{"compound": "HfSiO4", "space_group": "P2", "method": "LAK", "remark": "doubtful: it includes the strain energy of another functional's geometry", "formation enthalpy [eV atom⁻¹]": -3.34, "measured": "HfSiO4 (I41/amd): formation enthalpy -2050 kJ/mol, or -3.542 eV/atom (powder, 298 K, drop solution calorimetry)"}
{"compound": "TiNbCN", "space_group": "Cm, monoclinic", "method": "PET-MAD-S 1.6 (machine-learned potential)", "cell volume per atom [A^3/atom]": 10.5}
{"compound": "La2YCu3O6", "space_group": "C2/m", "method": "LDA", "remark": "doubtful", "hole eff. mass (directional harmonic avg.) [m_e]": 1.865}
{"compound": "ordered In₀.₇₅Ga₀.₂₅Te", "space_group": "I422, tetragonal", "method": "LDA", "formation enthalpy [eV atom⁻¹]": -0.20}
{"compound": "ZrTa₅C₆", "space_group": "P3̄m1, trigonal", "method": "PBE", "electronic density of states near the Fermi level (within about 0.4 eV) [states/eV per atom]": 0.301}
{"compound": "Cu₃PO₄F₃", "space_group": "R3, rhombohedral", "method": "PBE", "cell volume per atom [A^3/atom]": 15.1}
{"compound": "Cd₂ZnS₂Se", "space_group": "P3m1, trigonal", "system": "+1.5% isotropic strain within the (0001) plane", "method": "SevenNet-0 (machine-learned potential)", "cell volume per atom [A^3/atom]": 25.7}
{"compound": "HfZrTaN₃", "space_group": "P3m1, trigonal", "method": "SevenNet-0 (machine-learned potential)", "min. optical phonon freq. at Γ (imag. as negative) [1/cm]": 58.02}
{"compound": "zinc-blende InN", "method": "PBE+SOC", "cell volume per atom [A^3/atom]": 16.5, "measured": "InN (P63mc): volume 15.39 Å³/atom (diffraction)"}
{"compound": "NaI", "space_group": "I4₁/amd, tetragonal", "method": "LDA (VWN)", "calculated band gap [eV]": 2.37, "measured": "NaI (Fm-3m): band gap 5.8 eV"}
{"compound": "B2 PdAl", "space_group": "Pm-3m", "system": "at 20 GPa", "method": "rSCAN", "remark": "without LO-TO splitting", "ω_max(Γ) [1/cm]": 290}
{"compound": "Mg2SbTe2", "space_group": "P63/mmc", "method": "LDA", "remark": "doubtful", "electronic density of states near the Fermi level (within about 0.2 eV) [states/eV per atom]": 0.829}
{"compound": "SnGe2C", "space_group": "P-6m2", "method": "PET-OMAD-S (machine-learned potential)", "remark": "without LO-TO splitting", "ω_max(Γ) [1/cm]": 661}
{"compound": "TaSiC₂", "space_group": "P3m1, trigonal", "system": "applied [112̄0]–[11̄00] shear of +1.5%", "method": "PET-OMAD-S (machine-learned potential)", "energy relative to the unstrained structure [meV/atom]": 1.109, "shear stress τ [GPa]": 1.885}
{"compound": "WCrO₆", "space_group": "P4/mmm, tetragonal", "method": "PET-OMat-S (machine-learned potential)", "min. optical phonon freq. at Γ (imag. as negative) [1/cm]": -276.8}
{"compound": "LaGaO₃", "space_group": "Imma, orthorhombic", "method": "PBEsol", "maximum first-shell La–neighbour separation r_max [Å]": 2.498}
{"compound": "zinc-blende GaP", "method": "PBE", "VRH Poisson's ratio": 0.229, "empirical Vickers hardness estimate [GPa]": 7.666, "isotropic aggregate VP [km s⁻¹]": 6.008, "S-wave velocity of the polycrystalline material [km s⁻¹]": 3.564, "Debye temperature from elastic constants [K]": 426.5, "measured": "Poisson's ratio 0.31 (single crystal), Knoop hardness 945 kgf/mm² (zincblende), longitudinal speed of sound 6.33 km/s, transverse speed of sound 3.75 km/s, Debye temperature 460 K (zincblende, 0 K)"}
{"compound": "tetragonal SrZrO₃", "space_group": "I4/mcm, tetragonal", "method": "HSE06@PBE", "calculated smallest direct gap [eV]": 5.555}
{"compound": "B2 CdAu", "space_group": "Pm3̄m, cubic", "method": "LDA", "electronic density of states near the Fermi level (within about 0.2 eV) [states/eV per atom]": 0.236, "average band velocity magnitude at EF [10⁵ m/s]": 15.94}
{"compound": "Y₂CoGa₈", "space_group": "P4/mmm, tetragonal", "method": "PBE", "formation enthalpy [eV atom⁻¹]": -0.49}
{"compound": "Cu₂CrO₄", "space_group": "C2/c, monoclinic", "method": "vdW-DF-cx", "remark": "doubtful", "formation enthalpy [eV atom⁻¹]": -1.22}
{"compound": "BiNbC₂", "space_group": "P6₃mc, hexagonal", "method": "r2SCAN+D3(BJ)-ATM", "calculated smallest direct gap [eV]": 1.433}
{"compound": "PdGe", "space_group": "P213", "method": "PBE", "mass density [g/cm^3]": 9.189, "mean nearest-neighbour distance [Å]": 2.664, "cell length a [Å]": 5.058, "average distance from the Pd site to its 13 nearest neighbors [Å]": 2.902}
{"compound": "ZrCuHg2", "space_group": "F-43m", "system": "+1% biaxial strain in the (001) plane", "method": "PET-MAD-S 1.6 (machine-learned potential)", "energy relative to the unstrained structure [meV/atom]": 0.666, "average in-plane normal stress (+ tensile, − compressive) [GPa]": 0.543}